| Crystal | Space group | System | Functional | Remark | Result | measured |
|---|---|---|---|---|---|---|
| rhombohedral Al1 As1 In4 P4 | #160 | (11-20) surface plane, 4.1 Å film | PBEsol | - | γ_surf 0.55 J/m² | - |
| rhombohedral bismuth selenide | #166 | freestanding sheet, 3 layers | r2SCAN+rVV10 | - | ionization energy 5.68 eV | - |
| CdSb-type zinc monoarsenide | - | (001) surface plane, 7.6 Å film | rev-vdW-DF2 | - | electron affinity χ 4.14 eV | - |
| AlGa5P6 | Cm | (010) surface, 11.7 Å film | PBE | - | γ_surf 0.73 J/m² | - |
| Cd2SeTe | P3m1 | - | PBE | - | volume 33.2 Å³/atom | - |
| monoclinic Bi3 In1 S3 Se3 | #8 | P atom occupying a Se lattice site (P_Se) (next to 6 Bi), 1 in 9 | PBE+D3(BJ) | doubtful: the moment doesn't fit the electron count, so bands are partly filled on this k-mesh | total magnetization of the cell 0.552 Bohr magnetons; maximum local spin moment 0.056 Bohr magnetons | - |
| cubic intermetallic Mo6PtAl | #200 | Ge atom occupying an Al lattice site (Ge_Al), 1 in 4 | PET-OMat-S (machine-learned potential) | - | substitutional energy 0.22 eV | - |
| calcite-type sodium nitrate | - | - | PBEsol | - | volume 12.4 Å³/atom | volume = 12.48 Å³/atom (293 K, diffraction) |
| tetragonal zirconium titanate | #119 | (100) surface plane, 7.8 Å film | HSE06 | - | theoretical direct band gap 4.937 eV | bulk ZrTiO4 (alloy, Pbcn): band gap = 3.65 eV (diffuse reflectance at room temperature) |
| cubic germanium nitride | #220 | - | HSEsol | - | theoretical width of the largest electronic gap close to EF 3.439 eV; theoretical gap between the highest occupied and lowest unoccupied levels 3.439 eV | - |
| Bi1 Sb1 Sc2 Te6 | - | freestanding sheet | r2SCAN | - | theoretical bandgap energy 1.07 eV | - |
| monoclinic Hf4 Se7 Te1 | #6 | - | PBE+D3(BJ) | - | compression modulus 34 GPa | - |
| trigonal Ge1 Si1 | #156 | Bi atom occupying a Ge lattice site (Bi_Ge) (next to 4 Si), 1 in 16 | PBE | - | lattice constant a 4.007 Å; lattice parameter c 13.03 Å; mean dopant-site bond length (CN = 4) 2.670 Å; change in cell volume per atom 2.648 % | - |
| trigonal CdZn3O4 (cadmium zinc oxide) | #156 | neutral Cd vacancy (V_Cd), 32-atom cell, from the pure elements | SevenNet-l3i5+D3(BJ) (machine-learned potential) | - | formation enthalpy 4.25 eV | - |
| β-GaS | P63/mmc | sheet, 2 layers | LDA | - | ionization energy 6.15 eV | GaS (P63/mmc): ionisation energy = 6.5 eV |
| trigonal Bi2 Ge1 Sb2 Te7 | #156 | Pb atom occupying a Sb lattice site (Pb_Sb) (site 2 of 2), 1 in 6 | PET-OMAD-S (machine-learned potential) | doubtful: it includes the strain energy of another functional's geometry | substitutional energy -0.43 eV | - |